Calculated properties

PBEsol predicts that InGaO3 (space group R-3, no. 148) (-0.8% (0001) biaxial strain) has a computed smallest direct gap of 1.887 eV. In experiments on unstrained InGaO3 (β-Ga2O3 type, C2/m), the band gap is 3.3 eV (approximate).
HSE06@PBE predicts that Al4P3As (space group Amm2, no. 38) (biaxially strained by +2% in the (001) plane, cell otherwise fixed) has a computed smallest direct gap of 2.152 eV.
HSE06 predicts that Sn2PbSi5 (space group P-42m, no. 111) (at the lattice parameters of Sn2GeSi5) has a computed smallest direct gap of 0.510 eV.
GFN1-xTB (tight binding) predicts that W4S5Se3 (space group Pm, no. 6) (25% unlike-species pairs, Pm ordering) has a computed smallest direct gap of 1.791 eV.
GW (G0W0@PBE) predicts that CuAu-ordered Ga2AsP (space group P-4m2, no. 115) (+3% (001) biaxial strain) has a computed smallest direct gap of 0.804 eV. Experiment gives GaP0.5As0.5 (alloy, F-43m) a smallest direct gap of 2.04 eV (polycrystal, 1e+17 carriers per cm³, 300 K, electroreflectance).
r²SCAN predicts that titanium dioxide (space group Pnma, no. 62) has a computed smallest direct gap of 3.758 eV. Experimentally, TiO2 (anatase, I41/amd) has a smallest direct gap of 3.98 eV (experiment quoted from earlier work).
HSE06@PBE predicts that lithium oxide (space group Fm-3m, no. 225) (pressure: 1.5 GPa) has a computed smallest direct gap of 7.290 eV.
HSE06@PBE gives potassium hexafluorohafnate (space group C2/c, no. 15) a computed smallest direct gap of 9.212 eV.
PBEsol0 predicts that InAl2As3 (space group P3m1) (-2% biaxial strain in the (0001) plane) has a computed smallest direct gap of 2.198 eV.
r²SCAN+rVV10 predicts that molybdenum trioxide-II (uniaxial strain ∥ [010]: +1%) has a computed smallest direct gap of 2.901 eV. In experiments on MoO3 (orthorhombic alpha-MoO3, Pnma), the smallest direct gap is 3.2 eV (nanostructure, diffuse reflectance spectroscopy).
PBE0 gives Ga4PAsSb2 (space group Cm, no. 8) (-3% (001) biaxial strain) a computed smallest direct gap of 1.386 eV.
PBEsol+D3 gives In4TeSe2S (space group P3m1, no. 156) (remark: doubtful: the gap is so narrow that the bands may be crossed or inverted) a computed smallest direct gap of 0.023 eV.
HSE06 predicts that MoWS2Se2 (space group P-6m2) has a computed smallest direct gap of 1.640 eV. As measured, MoWS2Se2 (alloy, P63/mmc) has an optical gap of 1.74 eV (nanostructure, UV-Vis absorbance).
r²SCAN+D3(BJ) gives AgAlSSe (space group R3m, no. 160) a computed smallest direct gap of 0.224 eV.
GLLB-SC gives Cs2PbSe3 (space group C2/m, no. 12) (pressure: 1.5 GPa) a computed smallest direct gap of 1.013 eV.
PBE+D3 gives lanthanum aluminate (space group Imma, no. 74) (-1% (001) biaxial strain) a computed smallest direct gap of 3.780 eV. Experiment gives unstrained LaAlO3 (R-3c) a band gap of 5.6 eV (single crystal, optical measurement).